First-principles data

Li8Se3S in Pm-3m / DFT-PBEsol / reciprocal of the direction-averaged inverse hole effective mass: 0.587 m_0 / shear modulus (VRH average): 28.46 GPa / E$_{VRH}$: 67.93 GPa / maximum zone-centre vibrational frequency of the computational cell: 480.1 cm-1 / alloy formation enthalpy from the Fm$\bar{3}$m parent compounds Li$_{2}$S and Li$_{2}$Se: 4.532 meV atom⁻¹ / VRH Poisson's ratio: 0.194
delta-AuSn, -1.6% biaxial strain in the (11-20) plane / PW91 / cell volume per atom: 23.6 Å³ per atom [observed: unstrained AuSn (P63/mmc): volume 22.35 Å³/atom (diffraction)]
ZrIn in P4/nmm, no. 129 / DFT-PBEsol / calculated density: 7.640 g cm⁻³ / average nearest-neighbor distance ⟨d$_{NN}$⟩: 2.981 Å / length of lattice vector a: 3.813 Å / lattice parameter c: 6.159 Å / ⟨d$_{NN}$⟩ (In site, 14-fold coordination): 3.318 Å
GaSb-I, +0.75% biaxial strain in the (110) plane / DFT-PBEsol / bulk elastic modulus: 49 GPa [observed: unstrained GaSb (F-43m): bulk modulus 56 GPa (polycrystal, 298 K)]
Na2HgO2 in I4/mmm, -4.5% biaxial strain in the (001) plane / HSE06@PBE / calculated minimum direct energy gap: 3.009 eV
ScInGaN$_{3}$ in P3m1, no. 156, +1.5% biaxial strain in the (0001) plane / BLYP / strain energy per atom: 6.387 meV atom⁻¹ / mean in-plane normal stress in the tension-positive convention: 5.451 GPa
B2 GaRu in Pm$\bar{3}$m, no. 221 / DFT (r2SCAN) / density of states within about 0.2 eV of the Fermi energy: 0.855 states/eV per atom / ⟨v$_{F}$⟩: 4.966 10⁵ m/s
GaAlP2 in P3m1 / rSCAN / cell volume per atom: 20.5 Å³ per atom